First-principles data

## monoclinic Na3Sm4BiRh5Ta3O24 [P2_1/m, No. 11]
r²SCAN results
V/N: 11.8 A^3/atom

## rhombohedral Sr2AlTa3O11 [R-3c, No. 167]
r²SCAN results
V/N: 11.8 A^3/atom

## orthorhombic CuAsTeSe [Pnma, No. 62]
HSEsol results
V/N: 23.9 A^3/atom

## rhombohedral Sc2SbTe [R-3m, No. 166]
r²SCAN results
V/N: 25.6 A^3/atom

## orthorhombic (NO)(BF4) [P2_12_12_1, No. 19]
r2SCAN+D3 results
V/N: 11.5 A^3/atom

## cubic Cs4Rb4Au7Br [P-43m, No. 215]
r²SCAN results
V/N: 37.4 A^3/atom

## tetragonal BeSi5C4N2 [P-4m2, No. 115]
r²SCAN results
V/N: 9.6 A^3/atom

## trigonal PbSi2O6 [P-31m, No. 162]
r2SCAN+rVV10 results
V/N: 9.6 A^3/atom

## rhombohedral Be2GaC [R-3m, No. 166]
r²SCAN results
V/N: 10.8 A^3/atom

## trigonal PtSn3S8 [P-3m1, No. 164]
HSE06+D3 results
V/N: 20.6 A^3/atom

## orthorhombic LiBiS2 [Cmcm, No. 63]
HSEsol results
V/N: 22.4 A^3/atom

## zircon-type ScPO4 [I4_1/amd, No. 141]
r²SCAN results
V/N: 10.5 A^3/atom
experimental value: volume 10.50 Å³/atom (diffraction)

## trigonal Ti2Pt9Sn [P-3m1, No. 164]
r²SCAN results
V/N: 15.5 A^3/atom

## Y3ScO6 [Ia-3]
r2SCAN0 results
V/N: 14.0 A^3/atom

## cubic Pb2La2O7 [Fd-3m, No. 227]
r²SCAN results
V/N: 15.2 A^3/atom

## tetragonal PbBi [P4/nmm, No. 129]
optB86b-vdW results
V/N: 31.9 A^3/atom

## NiAs-type MgSe [P63/mmc]
r²SCAN results
V/N: 20.6 A^3/atom

## monoclinic In7As5S3 [Cm, No. 8]
r2SCAN+rVV10 results
V/N: 27.7 A^3/atom

## skutterudite CoSb3
r²SCAN results
V/N: 23.2 A^3/atom
experimental value: volume 23.05 Å³/atom (diffraction)

## Li3Ir2 [P63/mmc]
GGA-PBEsol results
V/N: 13.7 A^3/atom

## monoclinic SiO2 [Cc, No. 9]
r²SCAN results
V/N: 15.0 A^3/atom
experimental value: volume 14.74 Å³/atom (diffraction)

## hexagonal RuB [P6_3/mmc, No. 194]
r²SCAN results
V/N: 10.1 A^3/atom

## hexagonal ordered K0.5Na1.5C9F [P6/mmm, No. 191]
r²SCAN results
V/N: 11.2 A^3/atom

## HfTaAl6 [P4/mmm]
r²SCAN results
V/N: 16.3 A^3/atom

## trigonal Na3WSb3Te2O18 [P3, No. 143]
r2SCAN+rVV10 results
V/N: 12.0 A^3/atom

## Li16BeCl18 [C222]
r²SCAN results
V/N: 20.6 A^3/atom

## BiTaOF6 [Aem2]
r2SCANh results
V/N: 15.5 A^3/atom

## sc As
rev-vdW-DF2 results
V/N: 20.2 A^3/atom
experimental value: As (R-3m): volume 21.30 Å³/atom (4 K, diffraction)

## hexagonal NbB2
r²SCAN results
V/N: 9.2 A^3/atom

## trigonal ordered Ge0.125Si0.875C [P-3m1, No. 164]
r²SCAN results
V/N: 10.6 A^3/atom

## HgZnAs4 [P41]
r2SCAN+rVV10 results
V/N: 24.8 A^3/atom

## tetragonal SrPbS2 [P4/mmm, No. 123]
r2SCAN+rVV10 results
V/N: 26.7 A^3/atom